{"compound": "tetragonal Zn₂Pt₂La", "space_group": "I4/mmm", "method": "GGA-PBEsol", "volume per atom [Å3/atom]": 19}
{"compound": "cubic Zn₄SBr₆", "space_group": "F-43m", "method": "r2SCAN+rVV10", "volume per atom [Å3/atom]": 30}
{"compound": "monoclinic UBa₂O₂Cl₂F₄", "space_group": "C2/m", "method": "HSE06 hybrid DFT", "computed lowest direct bandgap [eV]": 2.95}
{"compound": "tetragonal PbPd₄Li₃", "space_group": "P4/mmm", "system": "wavelength: 633, thickness: 10", "method": "r2SCAN meta-GGA", "minimum plasma frequency over polarization directions [eV]": 5.12, "reflectance R at λ = 633 nm [%]": 66, "LSPR quality factor −ε′/ε″ (λ = 633 nm)": 0.76, "CIE 1976 lightness (L*)": 82, "CIE a*": 1, "CIELAB b*": 5}
{"compound": "tetragonal BiSbO₃", "space_group": "P4₁", "method": "r2SCAN meta-GGA", "volume per atom [Å3/atom]": 16}
{"compound": "orthorhombic RbTe", "space_group": "Pbam", "method": "r2SCAN meta-GGA", "volume per atom [Å3/atom]": 40}
{"compound": "scheelite-type VYO₄", "space_group": "I4₁/a", "method": "r2SCAN+rVV10", "total (electronic + ionic) dielectric constant": 15, "experimental value": "VYO4 (I41/amd): static permittivity = 11.03 (polycrystal, microwave TE01δ resonator)"}
{"compound": "hexagonal SnSrN₂", "space_group": "P6₃/mmc", "method": "HSE06 hybrid DFT", "computed lowest direct bandgap [eV]": 2.07}
{"compound": "cubic Tl₂SiF₆", "space_group": "Fm-3m", "method": "r2SCAN+rVV10", "frequency of the highest optical mode at q = 0 neglecting LO–TO splitting [1/cm]": 715, "Raman shift of the strongest line from 120 to 400 cm⁻¹ [1/cm]": 381, "dS/dΩ of the strongest Raman line within 120–400 cm⁻¹ [10⁻⁹ per cm and steradian]": 3.7, "differential Raman cross-section per unit volume summed over all non-LO lines between 120 and 400 cm⁻¹ [10⁻⁹ per cm and steradian]": 3.7, "area of the dominant Raman band in the 120–400 cm⁻¹ window normalised to the whole-spectrum area [%]": 3, "experimental value": "highest zone-centre phonon = 690 cm⁻¹ (powder, ATR infrared spectroscopy)"}
{"compound": "rhombohedral ZrLiS₂", "space_group": "R-3m", "method": "r2SCAN meta-GGA", "photon-energy span of the optically clear window above the lowest-lying plasmon mode [eV]": 0.72, "spectral bandwidth of optical hyperbolicity [eV]": 1.10, "CIELAB chroma C*_ab": 27, "CIE 1976 lightness (L*)": 44, "CIE a*": 2, "CIELAB b*": -27}
{"compound": "rhombohedral Bi₂GeTe₄", "space_group": "R-3m", "system": "start: r²SCAN", "method": "GW (G₀W₀@r2SCAN)", "computed E_g [eV]": 1.0, "experimental value": "band gap = 0.18 eV"}
{"compound": "rhombohedral Al₄CuPt₂", "space_group": "R-3m", "method": "r2SCAN meta-GGA", "photon-energy span of the optically clear window above the lowest-lying plasmon mode [eV]": 0.00, "spectral bandwidth of optical hyperbolicity [eV]": 0.00, "CIELAB chroma C*_ab": 34, "CIE 1976 lightness (L*)": 77, "CIE a*": 24, "CIELAB b*": 24}
{"compound": "Zr2ZnH2", "space_group": "I4/mmm", "method": "r2SCAN meta-GGA", "volume per atom [Å3/atom]": 13}
{"compound": "rhombohedral SnCsCl₃", "space_group": "R-3c", "method": "HSE06 hybrid DFT", "computed lowest direct bandgap [eV]": 1.39, "experimental value": "SnCsCl3 (Pm-3m): optical gap = 2.83 eV (at room temperature, by diffuse reflectance, on a powder)"}
{"compound": "tetragonal CdRb₂GeO₄", "space_group": "I-4", "method": "HSE06 hybrid DFT", "computed E_g [eV]": 4.0}
{"compound": "hexagonal BeTiB", "space_group": "P6₃/mmc", "method": "linear response in PBEsol", "electron-phonon coupling parameter λ_el-ph": 0.24}